Simulation summary

- Ge₂Sb₂Te₃ (R-3m): r2SCAN+rVV10 mean atomic volume 28.3 Å³ per atom
- SbSn₄ (I4₁/a): DFT (r2SCAN) mean atomic volume 37.4 Å³ per atom
- As₂Hg (P-3m1): DFT (r2SCAN) mean atomic volume 28.4 Å³ per atom
- MnPtSb (F-43m): DFT (r2SCAN) mean atomic volume 20.0 Å³ per atom [lab value: volume = 19.86 Å³/atom (diffraction)]